First-principles data

LDA run on A15 Nb3Rh finished: V/N = 16.3 A^3/atom; vs experimental value: volume 16.73 Å³/atom (diffraction)
optB88-vdW run on AlGaNSb [P-4m2] finished: computed band gap = 0.00 eV
HSE06 run on Ag8Sc2TiZr [I4/mmm] finished: magnetization M = 0.10 μB per atom
PBEsol run on NbMo2C [Cmcm] finished: ΔH_f = -0.09 eV per atom
HSE06 run on ordered ZrGe0.25Sn0.75 [P-43m] finished: computed E_g (direct) = 0.276 eV, second-order elastic constant C11 = 47.50 GPa, second-order elastic constant C12 = 56.03 GPa, second-order elastic constant C44 = -4.22 GPa
SOGGA11 run on CdTl2SiSe4 [I-42m] (remark: doubtful: it relaxed to a cell whose proportions differ from the given one's by over 8%) finished: electron effective mass = 0.50 m_e
optB88-vdW run on alpha-dilithium oxide, [001], [110] shear strain component = +4.5% finished: ΔE vs. the undeformed cell = 2.991 meV atom⁻¹, τ = 2.589 GPa
PBEsol run on Ca2Cl3I3In2 [Cm] finished: G_VRH = 9.25 GPa, E_VRH = 23.52 GPa, largest normal-mode wavenumber at the simulation cell's Brillouin-zone center = 219.8 cm-1, ΔE_mix vs. Cmcm CaInCl3 and Cmcm CaInI3 = 2.342 meV atom⁻¹, Poisson's ratio from the Hill-averaged bulk and shear moduli = 0.272, polycrystalline longitudinal sound velocity = 2.697 km/s
WC run on RbLi2InBr5Cl [P1] finished: V/N = 30.5 A^3/atom
PBEsol run on Al3PSb2 [I-4m2] finished: lowest ω_opt(Γ) (< 0 if imaginary) = 57.76 cm-1, Tr(κ_L)/3 at 300 K = 22.71 W/mK, κ_L (⊥ c, 300 K) = 25.14 W/mK, κ_l,avg (300 K, no isotope scattering) = 23.01 W/mK
PBEsol run on AgLa5 [P4/mmm], (110) biaxial strain, ε = +1% finished: lowest ω_opt(Γ) (< 0 if imaginary) = 39.83 cm-1
PBEsol run on rock-salt stannous selenide [Fm-3m], -1.5% strain applied along the [111] axis finished: V/N = 26.1 A^3/atom; vs experimental value: unstrained SnSe (Fm-3m): volume 27.27 Å³/atom (diffraction)